Calculated properties

1. Rh₂ZnGa (P4/mmm, no. 123): DFT-r2SCAN heat of formation -0.66 eV per atom
2. V₂MoSi (Ama2, no. 40): DFT-r2SCAN heat of formation -0.52 eV per atom
3. MgY₂GeN₄ (I4̄2m, no. 121): RPA@r²SCAN heat of formation -0.99 eV per atom
4. LaRu₂Ga₂C (P4/mmm, no. 123): DFT-PBEsol heat of formation -0.45 eV per atom
5. Rb₂NaBeF₆ (Fm3̄m, no. 225): LAK (remark: doubtful: it includes the strain energy of another functional's geometry) heat of formation -2.85 eV per atom
6. GaAl₂NP₂ (Cm, no. 8): DFT-HSE06 (remark: doubtful: it includes the strain energy of another functional's geometry) heat of formation -0.69 eV per atom
7. Ba₂CaMgZn₂Se₆ (C2/m, no. 12): SCAN (remark: doubtful: it includes the strain energy of another functional's geometry) heat of formation -1.65 eV per atom
8. Hg7Cu (Fmmm): r²SCAN+D3(BJ)-ATM heat of formation 0.13 eV per atom
9. PbHg₂ZnS₄ (R3m, no. 160): DFT-PBEsol heat of formation -0.34 eV per atom
10. Hf₃MoN₄ (Pmm2, no. 25): DFT-PBEsol heat of formation -1.46 eV per atom
11. B₂Al₂NP₃ (C2, no. 5): MS1 heat of formation -0.49 eV per atom
12. TaIrGa₅ (P4/mmm, no. 123): DFT-r2SCAN heat of formation -0.21 eV per atom
13. HfScAu₈Zn₂ (P1̄, no. 2): DFT-HSE06 heat of formation -0.46 eV per atom
14. Nb₂NiAl₈ (P4/mmm, no. 123): DFT-r2SCAN heat of formation -0.37 eV per atom
15. CuAlTe2 (R-3m): MACE-MPA-0 (machine-learned potential) heat of formation -0.17 eV per atom
16. CuGePO (R3m, no. 160): DFT-PBEsol heat of formation -0.42 eV per atom
17. CaSr₅As₄ (P3̄m1, no. 164): DFT (LDA) heat of formation -1.13 eV per atom
18. SbAsSSe₂ (C2/m, no. 12): optB88-vdW heat of formation -0.23 eV per atom
19. Al₂AsP (R3m, no. 160): PET-OMat-S (machine-learned potential) heat of formation -0.55 eV per atom
20. NbPd₃Zn₂ (P4/mmm, no. 123): r²SCAN+D3(BJ) heat of formation -0.52 eV per atom
21. ZrV2C2 (R-3m): optB88-vdW heat of formation -0.62 eV per atom
22. TaMoRu3Ir3 (P-6m2): DFT-HSE06 (remark: doubtful: it includes the strain energy of another functional's geometry) heat of formation -0.46 eV per atom
23. InAl3P3As (R3m): DFT-PBEsol heat of formation -0.43 eV per atom
24. SrAgLaIn (P4mm, no. 99): SCAN+rVV10 heat of formation -0.47 eV per atom
25. K₂H₂S (I4/mmm, no. 139): DFT-r2SCAN heat of formation -0.76 eV per atom
26. InAl3AsBi3 (Amm2): DFT-HSE06 heat of formation -0.13 eV per atom
27. fluorite-type PtSn₂: r²SCAN+rVV10 heat of formation -0.46 eV per atom
28. InAsSb2Se2Te4 (Pm): SCAN (remark: doubtful: it includes the strain energy of another functional's geometry) heat of formation -0.16 eV per atom
29. W3Mo5 (Fmmm): DFT-r2SCAN heat of formation 0.00 eV per atom
30. platinum diantimonide (Pnnm, no. 58): SCAN+rVV10 heat of formation -0.63 eV per atom; vs experiment: PtSb2 (Pa-3): formation enthalpy = -161 kJ/mol (at 298 K, by direct synthesis calorimetry)
31. HfSiO4 (I41/amd): DFT (LDA) (remark: doubtful: it includes the strain energy of another functional's geometry) heat of formation -3.63 eV per atom; vs experiment: formation enthalpy = -3.5422 eV/atom (hafnon (zircon structure), 298 K, drop solution calorimetry)
32. Sr2CaSbBr2Cl (P4/mmm): DFT-PBEsol heat of formation -1.87 eV per atom